Computed values

* cubic Pt2IrFe (No. 225): DFT-r2SCAN (remark: doubtful: it includes the strain energy of another functional's geometry) enthalpy of formation 0.14 eV/atom
* hexagonal Zn2Li (No. 191): PET-OMAD-S (machine-learned potential) average volume per atom 14.3 Å³/atom
* monoclinic FeCr2Na3O6 (No. 12): PBE+U magnetization M 0.00 μ_B/atom
* Ba2SrHf3O9 (P4/mmm): SevenNet-0 (machine-learned potential) lowest zone-center optical phonon frequency (negative if imaginary) 29.04 1/cm
* 1T-CrTe2: rev-vdW-DF2 enthalpy of formation -0.15 eV/atom
* CdZn4Se5 (I-4m2): DFT-r2SCAN (remark: doubtful: it includes the strain energy of another functional's geometry) enthalpy of formation -0.81 eV/atom
* trigonal Sn3C3Si2 (No. 156): DFT (LDA) DOS within ~0.2 eV of E_F 0.185 states/eV per atom
* tetragonal WSi2, (100)-plane biaxial strain: -1.5%: AM05 average volume per atom 13.0 Å³/atom; vs measured: unstrained WSi2 (I4/mmm): volume = 13.48 Å³/atom (diffraction)
* trigonal Al2Sc3YN6 (No. 156), P3m1-ordered, unlike-pair fraction 25%: DFT-r2SCAN average volume per atom 10.9 Å³/atom
* orthorhombic Sn3Hf2O10 (No. 65), with the lattice vectors of Ti2Sn3O10: DFT-HSE06 computed energy gap 4.67 eV
* rhombohedral InB4N5 (No. 160): WC DOS within ~0.2 eV of E_F 0.198 states/eV per atom
* orthorhombic ordered Ge0.25Si0.75 (No. 25), external pressure of 2 GPa: DFT-PBEsol (remark: doubtful) electron band mass 0.32 m₀
* tetragonal PbCsCl2Br (No. 123): DFT-PBE Debye temperature Θ_D from the average sound velocity 143.4 K
* HfSc3N4 (Pm-3m), +3% uniaxial strain along [001]: DFT-r2SCAN average volume per atom 11.6 Å³/atom
* Sr2TiNbO6 (I4/m), +1% biaxial strain in the (001) plane: SevenNet-0 (machine-learned potential) average volume per atom 13.1 Å³/atom
* hexagonal TaWS2Se2 (No. 187): DFT-PBE DOS within ~0.2 eV of E_F 0.437 states/eV per atom
* fcc Li, +3% biaxial strain in (111), no Poisson relaxation: DFT-PBEsol DOS within ~0.2 eV of E_F 0.502 states/eV per atom, average v_F 8.012 10⁵ m/s, strain energy per atom 3.978 meV/atom, avg. in-plane stress (+ = tension) 0.931 GPa
* monoclinic TaAlSr2O6 (No. 12), ε_[010] = +1.5%, uniaxial: DFT-PBEsol distance from Ta to its farthest first-shell neighbor 1.988 Å, avg. transverse strain ε_T -0.341 %
* orthorhombic SnCa (No. 63), ε_[001] = -1%, uniaxial: PET-OMat-S (machine-learned potential) average volume per atom 30.6 Å³/atom
* tetragonal NbBiBa2O6 (No. 123): PET-OMat-S (machine-learned potential) average volume per atom 16.4 Å³/atom
* Sc2AlGaO6 (Cm), -1.2% biaxial strain in the (010) plane: optB88-vdW computed minimum direct energy gap 2.836 eV
* cubic SiPd (No. 216): RPBE DOS within ~0.2 eV of E_F 0.463 states/eV per atom, average v_F 9.326 10⁵ m/s
* Mn2Co2N (P4/mmm), +2% biaxial strain in the (110) plane, other dimensions held: DFT-PBEsol magnetization M 1.36 μ_B/atom
* orthorhombic GaPd2Sb (No. 31): PET-MAD-S 1.6 (machine-learned potential) enthalpy of formation -0.52 eV/atom